Mg2Cd3S4Se (Imm2)
functional: r2SCAN-L
theoretical direct band gap: 1.901 eV

ordered ZnSe$_{0.125}$Te$_{0.875}$ (P$\bar{4}$m2)
functional: r2SCAN+D3(BJ)-ATM
theoretical direct band gap: 1.721 eV

Fr$_5$CuO$_2$S (P4/mmm)
functional: N12-SX
theoretical direct band gap: 1.675 eV

ZnHfN$_2$ (I$\bar{4}$2d), biaxially strained by +1.6% in the (001) plane
functional: r2SCAN+D3(BJ)
theoretical direct band gap: 3.175 eV

NaHf$_2$N$_3$ (P$\bar{3}$m1)
functional: vdW-DF-cx
theoretical direct band gap: 2.593 eV

SnO (Pmn2$_1$), biaxially strained by -1% in the (001) plane
functional: HSE
theoretical direct band gap: 2.651 eV
lab value: unstrained SnO (P4/nmm): smallest direct gap = 2.5 eV

InWN3 (R3c)
functional: DD-r2SCANH
theoretical direct band gap: 2.941 eV

ordered Ga$_{0.25}$Al$_{0.75}$N (C2/m), biaxially strained by -0.5% in the (001) plane
functional: HSE
theoretical direct band gap: 5.053 eV
lab value: Ga0.25Al0.75N (alloy, wurtzite, P63mc): band gap = 5.25 eV (film, 300 K, deep-UV photoluminescence)

ordered Ga$_{0.25}$Al$_{0.75}$As$_{0.25}$Sb$_{0.75}$ (Amm2), at p = 2 GPa
functional: PBE0
theoretical direct band gap: 1.254 eV

Rb$_2$CdF$_4$ (I4/mmm), biaxially strained by -0.8% in the (001) plane
functional: r2SCAN+D3(BJ)-ATM
theoretical direct band gap: 5.731 eV

ordered In$_{0.5}$Ga$_{0.5}$AsO$_4$ (P$\bar{1}$)
functional: TPSSh
theoretical direct band gap: 2.031 eV

ordered SnS$_{1.5}$Te$_{0.5}$ (P$\bar{3}$m1), biaxially strained by +0.5% in the (0001) plane
functional: r2SCAN+D3(BJ)
theoretical direct band gap: 0.862 eV

Rb$_2$OsO$_2$F$_4$ (C2/m), +0.75% [010]/[100] shear strain
functional: HISS
theoretical direct band gap: 4.197 eV

TlNa2PSe4 (I-42m, No. 121)
functional: HSE
theoretical direct band gap: 2.868 eV

MgRb2SiTe4 (I-42m, No. 121)
functional: r²SCAN
theoretical direct band gap: 1.815 eV

In2Ga6Se7S (P3m1), +1% biaxial strain in the (0001) plane
functional: CAM-B3LYP
theoretical direct band gap: 3.710 eV